Computed values

## L12 TiPd3 in Pm-3m
GGA-PBEsol results
V/N: 14 Å³/atom
observed: volume = 13.94 Å³/atom (diffraction)

## Al4Se3STe2 in Cm, No. 8
B1WC results
V/N: 27 Å³/atom

## In2Sc6O in Fm-3m, No. 225
r²SCAN results
V/N: 20 Å³/atom

## SiSbS3 in R-3, No. 148
r2SCAN+D3(BJ) results
V/N: 23 Å³/atom

## Sn4CuAuCo2 in P-3m1, No. 164
SevenNet-0 (machine-learned potential) results
V/N: 19 Å³/atom

## MgCa2S3 in Immm, No. 71
r2SCAN+D3(BJ) results
V/N: 21 Å³/atom

## SrRuAlO6 in P312
GGA-PBEsol results
V/N: 13 Å³/atom

## NpYSb2 in P4/mmm, No. 123
r²SCAN results
V/N: 31 Å³/atom

## SnRbTe2S in P-1, No. 2
PET-MAD-S 1.6 (machine-learned potential) results
V/N: 37 Å³/atom

## Ir3Ca5S4O8 in Amm2, No. 38
GGA-PBEsol results
remark: doubtful
V/N: 15 Å³/atom

## ScAlO3 in P21/m
GGA-PBEsol results
V/N: 12 Å³/atom
observed: ScAlO3 (Pnma): volume = 9.30 Å³/atom (283 K, diffraction)

## Hg3MgS2Te2 in Cm, No. 8
GGA-PBEsol results
V/N: 29 Å³/atom

## HgCdMg2Te4 in P3m1, No. 156
HSE06 results
V/N: 35 Å³/atom

## ZnHg2CdS4 in P3m1, No. 156
GGA-PBEsol results
V/N: 24 Å³/atom

## ordered Sr2Al1.5Ga1.5 in Amm2, No. 38
r²SCAN results
V/N: 29 Å³/atom

## IrB in Pnma, No. 62
PET-MAD-S 1.6 (machine-learned potential) results
V/N: 12 Å³/atom

## MgVI4 in P2/m
MACE-MPA-0+D3(BJ) (machine-learned potential) results
V/N: 33 Å³/atom

## CuAg5 in Amm2, No. 38
MEAM (force field) results
V/N: 16 Å³/atom

## AlZnAgSc in F-43m, No. 216
r2SCAN+SOC results
V/N: 17 Å³/atom

## AlV3Nb2 in R-3m, No. 166
GGA-PBEsol results
V/N: 15 Å³/atom

## CrHfSi in Pnma, No. 62
MACE-MPA-0 (machine-learned potential) results
remark: doubtful: it relaxed to a cell whose proportions differ from the given one's by over 8%
V/N: 15 Å³/atom

## BiTl5Se4 in C2/m, No. 12
PET-OMat-S (machine-learned potential) results
V/N: 34 Å³/atom

## Y2C electride in R-3m
PET-OMAD-S (machine-learned potential) results
V/N: 22 Å³/atom
observed: volume = 22.71 Å³/atom (diffraction)

## Cu2HgSiTe2S2 in Fmm2
vdW-DF2 results
V/N: 27 Å³/atom